Calculated properties

Q: What does PBE give for CuAl in Pm-3m, no. 221?
A: The theoretical electronic band gap is 0.0 eV.
In experiments on CuAl (C2/m), the band gap is 0 eV (metallic, no gap).

Task: estimate the GW (G0W0@PBEsol) result for B2AsSb in P-4m2, no. 115.
Answer: theoretical electronic band gap 1.3 eV

Task: estimate the rev-vdW-DF2 result for MgLu in R-3m, no. 166.
Answer: theoretical electronic band gap 0.0 eV

Q: What does HSE06 give for rock salt BaS in Fm-3m, no. 225 ((001) plane strained biaxially by +1%)?
A: The theoretical electronic band gap is 3.1 eV.
When unstrained BaS (rock salt, Fm-3m) is measured, the band gap is 3.8 eV (indirect).

Q: What does HSE06 give for hexagonal-diamond Ge?
A: The theoretical electronic band gap is 0.3 eV.

Q: What does PBEsol give for Sr2GaTaO6 in I4/m, no. 87?
A: The theoretical electronic band gap is 4.2 eV.

Q: What does PBE give for NiSn2 in P-3m1, no. 164?
A: The theoretical electronic band gap is 0.0 eV.

Q: What does PBE0@PBE give for GaP ((001) plane strained biaxially by -2.25%)?
A: The theoretical electronic band gap is 2.6 eV.
In the lab, GaP (F-43m) shows a band gap of 2.3 eV (p-type).

Q: What does PBEsol give for vacancy-ordered double perovskite Cs2SnCl6 in Fm-3m, no. 225 ((001) plane strained biaxially by -1%)?
A: The theoretical electronic band gap is 2.5 eV.
In the lab, unstrained Cs2SnCl6 (cubic vacancy-ordered perovskite, Fm-3m) shows an optical gap of 4.4 eV (powder, optical absorption).

Task: estimate the LDA result for NaTl-type LiGa.
Answer: theoretical electronic band gap 0.0 eV

Q: What does HSE06@PBE give for zinc-blende AlP in F-43m?
A: The theoretical electronic band gap is 2.3 eV.
Experiment gives it a band gap of 2.45 eV (300 K, indirect absorption edge).

Q: What does LDA give for tetragonal CsO2 in I4/mmm, no. 139?
A: The theoretical electronic band gap is 0.0 eV.